karrooite (MgTi2O5) [Cmcm], (001) facet, 5.1 Å film
functional: DFT-PBEsol
electron affinity χ: 3.47 eV

Sn2SSe [P21/m], sheet, 2 layers
functional: DFT (LDA)
electron affinity χ: 3.86 eV

BiSb3Se3Te3, neutral Se monovacancy (V_Se) (next to 1 Bi and 5 Sb) in a sheet, 20-atom cell
functional: DFT-HSE06
remark: doubtful
electron affinity χ: 4.02 eV

monoclinic ordered Ge0.25Si0.75 (001) [C2/m], 6.7 Å film, hydrogen-capped
functional: DFT-r2SCAN
electron affinity χ: 3.44 eV

PbBi2Se4 [R-3m], sheet, 2 layers
functional: rev-vdW-DF2
electron affinity χ: 5.29 eV

trigonal SnSi2Ge3 (11-20) [P3m1], 6.1 Å film, hydrogen-capped
functional: DFT-PBE
electron affinity χ: 3.38 eV

rhombohedral Sn2SiC (11-20) [R3m], 3.8 Å film
functional: DFT-PBE
electron affinity χ: 4.02 eV

rhombohedral ordered Ga0.5Al0.5As0.5Sb0.5 (11-20) [R3m], 4.2 Å film
functional: DFT-PBEsol
electron affinity χ: 3.76 eV

CdHgS2 [R3m], (11-20) surface, 4.1 Å film
functional: HSE06@PBE
electron affinity χ: 3.83 eV

rhombohedral CuInSTe (11-20) [R3m], 6.3 Å film
functional: DFT-PBEsol
electron affinity χ: 4.74 eV

monoclinic SnPtS2Se2 [P2/m], free-standing 2D crystal, 1 layer
functional: r2SCAN+D3(BJ)
electron affinity χ: 4.80 eV

4H-Ge (10-10) [P63/mmc], 10.4 Å film, hydrogen-capped
functional: DFT (LDA)
electron affinity χ: 3.63 eV

Cs2SnI6 [Fm-3m], (111) surface, 6.7 Å film
functional: PBE+D3
electron affinity χ: 5.17 eV

trigonal ordered Cd0.5Zn0.5S (11-20) [P3m1], 3.9 Å film
functional: PBE0@PBE
electron affinity χ: 2.92 eV

zinc blende ZnS (110) [F-43m], 5.7 Å film
functional: DFT-PBE
electron affinity χ: 3.56 eV
experiment: electron affinity 3.8 eV ((110) face, photoemission ionisation energy minus band gap)

rock-salt RbCl [Fm-3m], (001) surface, 13.1 Å film
functional: HSE06@PBE
electron affinity χ: 0.98 eV
experiment: RbCl (Fm-3m): electron affinity 0.5 eV (film, photoelectric yield with synchrotron radiation)